DFT results

Formula, Symmetry, System, Method, Remark, Result, expt.
LuNiFeO4, R3m, -, PBE, doubtful, mean density of states in a window of roughly ±0.2 eV centred on E_F 0.637 states/eV per atom; spin polarization around the Fermi energy -78.28 %, -
WZrSSe3, P3m1, using the WMoSSe3 cell parameters, r²SCAN+rVV10, -, mean density of states in a window of roughly ±0.2 eV centred on E_F 0.313 states/eV per atom, -
TiTaSiGe, Pmmm, biaxially strained by +2% in the (001) plane, PBEsol, -, mean density of states in a window of roughly ±0.2 eV centred on E_F 0.481 states/eV per atom; strain energy per atom 7.098 meV/atom; average in-plane stress (σ_xx + σ_yy)/2 (tensile > 0) 3.727 GPa, -
TiPtNi2Si4, Pm, -, LDA, -, mean density of states in a window of roughly ±0.2 eV centred on E_F 0.447 states/eV per atom, -
B8 aluminum arsenide, -, -, LAK, -, mean density of states in a window of roughly ±0.2 eV centred on E_F 0.123 states/eV per atom; energy difference ΔE with respect to the zincblende phase 426.0 meV/atom, -
VTaSe4, P-6m2, biaxially strained by -0.8% in the (0001) plane, PBE+rVV10L, -, mean density of states in a window of roughly ±0.2 eV centred on E_F 0.638 states/eV per atom; spin polarization around the Fermi energy -21.68 %; largest atomic spin magnetic moment 0.833 μ_B, -
InGaTe3, R32, -, PBE, doubtful, mean density of states in a window of roughly ±0.2 eV centred on E_F 0.082 states/eV per atom, -
orthorhombic platinum silicide, -, "uniaxial ε_[010] = +2%, ε_⊥ = 0", PBEsol, -, mean density of states in a window of roughly ±0.2 eV centred on E_F 0.229 states/eV per atom; strain energy per atom 5.050 meV/atom; σ_uniaxial (tensile > 0) 5.277 GPa, -
Au2In, Amm2, biaxially strained by +3% in the (001) plane, PBE, -, mean density of states in a window of roughly ±0.2 eV centred on E_F 0.306 states/eV per atom; average in-plane stress (σ_xx + σ_yy)/2 (tensile > 0) 1.029 GPa, -
bcc iron, -, "(111) in-plane biaxial strain of +4.5%, no out-of-plane cell relaxation", WC, -, mean density of states in a window of roughly ±0.2 eV centred on E_F 0.957 states/eV per atom; ⟨v_F⟩ 3.907 10⁵ m/s; spin polarization around the Fermi energy 41.03 %; largest atomic spin magnetic moment 2.244 μ_B, "unstrained Fe (Im-3m): ordered moment = 2.2 μB (for Fe, polarized neutron diffraction)"
δ-niobium nitride, -, at a pressure of 3 GPa, PBE, -, mean density of states in a window of roughly ±0.2 eV centred on E_F 0.517 states/eV per atom, -
CsCl-type CoGa, -, -, r2SCAN, -, mean density of states in a window of roughly ±0.2 eV centred on E_F 0.631 states/eV per atom; ⟨v_F⟩ 2.635 10⁵ m/s, -
Zr3CN2, P-3m1, -1.5% biaxial strain in the (11-20) plane, rev-vdW-DF2, -, mean density of states in a window of roughly ±0.2 eV centred on E_F 0.294 states/eV per atom, -
Co2FeSi, Fm-3m, -, r2SCAN, -, mean density of states in a window of roughly ±0.2 eV centred on E_F 0.173 states/eV per atom; ⟨v_F⟩ 9.162 10⁵ m/s; spin polarization around the Fermi energy 65.47 %; largest atomic spin magnetic moment 3.088 μ_B, "ordered moment = 2.6 μB (L2_1 full Heusler, for Fe, 300 K, XMCD at L2)"
hexagonal nickel(II) telluride, -, -, r2SCAN, -, mean density of states in a window of roughly ±0.2 eV centred on E_F 0.599 states/eV per atom; ⟨v_F⟩ 4.883 10⁵ m/s, -
Co, Fm-3m, -, r2SCAN, -, mean density of states in a window of roughly ±0.2 eV centred on E_F 0.649 states/eV per atom; ⟨v_F⟩ 5.396 10⁵ m/s; spin polarization around the Fermi energy -60.70 %; largest atomic spin magnetic moment 1.907 μ_B, "Co (cubic close-packed (fcc), nanocrystalline, Fm-3m): ordered moment = 1.8 μB (film, 21.6 nm, for Co, 300 K, SQUID magnetometry)"
In2Ga2N3As, R3m, -, LAK, -, mean density of states in a window of roughly ±0.2 eV centred on E_F 0.150 states/eV per atom, -
tungsten mononitride, P6_3mc, -, LDA (VWN), -, mean density of states in a window of roughly ±0.2 eV centred on E_F 0.689 states/eV per atom; ⟨v_F⟩ 3.944 10⁵ m/s, -
Pd3PtGe2Si2, Pm, under uniaxial strain of +1% in the [100] direction, LDA, -, mean density of states in a window of roughly ±0.2 eV centred on E_F 0.262 states/eV per atom, -
NbGa2, P6/mmm, -, LDA, -, mean density of states in a window of roughly ±0.2 eV centred on E_F 0.487 states/eV per atom; ⟨v_F⟩ 4.738 10⁵ m/s, -
NbTiSe3Te, P3m1, biaxially strained by +1.5% in the (0001) plane, rev-vdW-DF2, -, mean density of states in a window of roughly ±0.2 eV centred on E_F 0.965 states/eV per atom; strain energy per atom 4.506 meV/atom; average in-plane stress (σ_xx + σ_yy)/2 (tensile > 0) 2.150 GPa, -
Rb2KVF6, Fm-3m, -1.2% uniaxial strain along [111], WC, -, mean density of states in a window of roughly ±0.2 eV centred on E_F 0.755 states/eV per atom; spin polarization around the Fermi energy 100 %; largest atomic spin magnetic moment 1.493 μ_B, -
Y3Si2Br, P-3m1, -, LDA, -, mean density of states in a window of roughly ±0.2 eV centred on E_F 0.334 states/eV per atom, -
3C-silver, -, -, r2SCAN, doubtful, mean density of states in a window of roughly ±0.2 eV centred on E_F 0.259 states/eV per atom, -
Zr2Ni, I4/mcm, at a pressure of 4.5 GPa, PBEsol, -, mean density of states in a window of roughly ±0.2 eV centred on E_F 0.984 states/eV per atom; T_m 1411 K, Zr2Ni (I4/mcm) at ambient pressure: melting point = 1393 K
CaCu5-type LaCo5, P6/mmm, +2% biaxial strain in the (0001) plane, PBE, -, mean density of states in a window of roughly ±0.2 eV centred on E_F 1.713 states/eV per atom; spin polarization around the Fermi energy -81.06 %; largest atomic spin magnetic moment 1.549 μ_B; strain energy per atom 4.947 meV/atom; average in-plane stress (σ_xx + σ_yy)/2 (tensile > 0) 2.514 GPa, "unstrained LaCo5 (P6/mmm): ordered moment = 1.76 μB (for Co, 293 K, time-of-flight neutron powder diffraction)"
HgZnAl6, P4/mmm, biaxially strained by -1.2% in the (110) plane, r2SCAN, -, mean density of states in a window of roughly ±0.2 eV centred on E_F 0.336 states/eV per atom; average in-plane stress (σ_xx + σ_yy)/2 (tensile > 0) -2.001 GPa, -
Fe2PtCo, Pmmm, -, r2SCAN, -, mean density of states in a window of roughly ±0.2 eV centred on E_F 0.805 states/eV per atom; ⟨v_F⟩ 3.559 10⁵ m/s; spin polarization around the Fermi energy -66.95 %; largest atomic spin magnetic moment 3.017 μ_B, -
IrPt2NiSi2, R-3m, at a pressure of 2 GPa, r²SCAN+rVV10, -, mean density of states in a window of roughly ±0.2 eV centred on E_F 0.569 states/eV per atom, -
GeSi3C3Sn, Pmm2, under uniaxial strain of +3% in the [100] direction, LDA, -, mean density of states in a window of roughly ±0.2 eV centred on E_F 0.149 states/eV per atom, -
cubic lanthanum cobaltite, -, at a pressure of 7.5 GPa, WC, -, mean density of states in a window of roughly ±0.2 eV centred on E_F 0.811 states/eV per atom; spin polarization around the Fermi energy -79.65 %, -
SnPb3C2Ge2, Pmm2, -, PBE, -, mean density of states in a window of roughly ±0.2 eV centred on E_F 0.303 states/eV per atom, -